DFT results

compound & symmetry & case & observed & theory & remark & result \\
\hline
Bi$_{2}$Ni$_{2}$LaMg & P$\bar{3}$m1 & - & - & TM & - & computed band gap 0.00 eV \\
Ru2ZnAl3 & Cmmm & - & - & PET-OMAD-S (machine-learned potential) & without LO-TO splitting & highest zone-center phonon 375 cm⁻¹ \\
PtS & P4$_{2}$/mmc & (110) plane strained biaxially by -2.4% & unstrained PtS (P42/mmc): volume = 18.36 Å³/atom (diffraction) & GFN1-xTB (tight binding) & doubtful: it relaxed to a cell whose proportions differ from the given one's by over 8% & volume 18.6 Å³ per atom \\
Al$_{3}$N$_{2}$P & P31m & - & - & hybrid DFT (HSE06) & - & computed smallest direct gap 2.535 eV \\
Na2HfF6 & P-62m & - & - & DFT (r2SCAN) & - & computed band gap 8.33 eV \\
Fe$_{2}$RuOsP$_{8}$ & C2/m & uniaxial [001] strain of +2%, laterally clamped & - & DFT (r2SCAN) & - & computed smallest direct gap 0.681 eV \\
NbTaLi$_{2}$O$_{4}$ & P$\bar{6}$m2 & superlattice with 1/1 periodicity & - & PBEsol+DMFT & - & largest lasting moment of a d shell in the paramagnet 0.000 μB; largest instantaneous moment of a d shell 1.510 μB \\
MnBa$_{2}$TeO$_{6}$ & Fm$\bar{3}$m & (001) plane strained biaxially by +1.5%, remaining dimensions unchanged & - & MACE-MPA-0 (machine-learned potential) & not the ground state; without LO-TO splitting & highest zone-center phonon 643 cm⁻¹ \\